First-principles data

Experimentally, AlSb (F-43m) has a volume of 28.86 Å³/atom (diffraction).
Q: What does DFT (r2SCAN) give for AlSb in F-43m?
A: The mean atomic volume is 29.4 Å³/atom.

Task: estimate the r2SCAN+rVV10 result for orthorhombic Ga2PAs in Pmn2_1.
Answer: mean atomic volume 21.3 Å³/atom

Q: What does PBE+D3(BJ) give for TaWMo2Se8 in P-6m2 (-1.6% biaxial strain in the (0001) plane)?
A: The mean atomic volume is 19.6 Å³/atom.

Task: estimate the optB88-vdW result for TaNbAs2 in Imm2 (+0.5% biaxial strain in the (001) plane).
Answer: mean atomic volume 18.0 Å³/atom

Q: What does MACE-MPA-0 (machine-learned potential) give for cubic YPdSn in F-43m?
A: The mean atomic volume is 25.0 Å³/atom.

Task: estimate the SevenNet-0 (machine-learned potential) result for rhombohedral YInGa2O6 in R3 (+3% biaxial strain parallel to (10-10)).
Answer: mean atomic volume 12.4 Å³/atom

In experiments on KO4I (I41/a), the volume is 17.49 Å³/atom (diffraction).
Q: What does PW91 give for KO4I in I41/a?
A: The mean atomic volume is 18.0 Å³/atom.

Task: estimate the SevenNet-l3i5 (machine-learned potential) result for monoclinic HfSi5Ge6 in C2.
Answer: mean atomic volume 22.7 Å³/atom

Q: What does MACE-MPA-0 (machine-learned potential) give for trigonal FeCoO2 in P3m1 (uniaxial strain ∥ [0001]: +1.5%)?
A: The mean atomic volume is 10.7 Å³/atom.

Q: What does PET-OMat-S+D3(BJ) (machine-learned potential) give for trigonal ZrSnS3Se in P3m1?
A: The mean atomic volume is 23.0 Å³/atom.

Q: What does DFT (r2SCAN) give for cubic BST50 in Fm-3m (uniaxial strain ∥ [110]: +0.5%)?
A: The mean atomic volume is 12.4 Å³/atom.

Q: What does DFT (LDA) give for trigonal Sn3Si3C4Ge2 in P3m1?
A: The mean atomic volume is 16.0 Å³/atom.

Q: What does vdW-DF-cx give for monoclinic KNaCr2Se4 in C2/m (AFM, alternating (100) planes)?
A: The mean atomic volume is 22.0 Å³/atom.

Task: estimate the PET-OMat-S (machine-learned potential) result for rhombohedral In2PSb in R-3m (+3% biaxial strain parallel to (0001)).
Answer: mean atomic volume 25.5 Å³/atom

Q: What does PET-MAD-S 1.6 (machine-learned potential) give for orthorhombic Zr2CN in Imma?
A: The mean atomic volume is 12.6 Å³/atom.

Q: What does DFT-PBE give for Hg3S2Se in P3m1 (at 4 GPa)?
A: The mean atomic volume is 26.1 Å³/atom.

Task: estimate the DFT-PBE result for monoclinic Ti4CoNi3Si4 in Pm.
Answer: mean atomic volume 13.2 Å³/atom

Task: estimate the PET-OMAD-S+D3(BJ) (machine-learned potential) result for hexagonal SrCaO2 in P-6m2.
Answer: mean atomic volume 14.5 Å³/atom

Task: estimate the MACE-MPA-0 (machine-learned potential) result for monoclinic B6N3AsP2 in Cm (+2% biaxial strain parallel to (001)).
Answer: mean atomic volume 9.5 Å³/atom

Q: What does MACE-MPA-0 (machine-learned potential) give for rhombohedral GaAlO3 in R3c (uniaxial strain ∥ [0001]: +0.8%)?
A: The mean atomic volume is 9.4 Å³/atom.

Task: estimate the SevenNet-l3i5 (machine-learned potential) result for rhombohedral HfTi2V2N5 in R3m (+0.8% biaxial strain parallel to (0001)).
Answer: mean atomic volume 9.7 Å³/atom

Task: estimate the MACE-MPA-0 (machine-learned potential) result for orthorhombic NbTi3O8 in Pmm2 (+1.5% biaxial strain parallel to (100)).
Answer: mean atomic volume 18.4 Å³/atom

Q: What does PET-OMAD-S+D3(BJ) (machine-learned potential) give for trigonal In3GaSe3S in P3m1 (4 GPa)?
A: The mean atomic volume is 23.6 Å³/atom.

When LiInS2 (Pna21) is measured, the volume is 22.43 Å³/atom (diffraction).
Task: estimate the DFT-PBEsol result for chalcopyrite lithium indium sulfide.
Answer: mean atomic volume 22.7 Å³/atom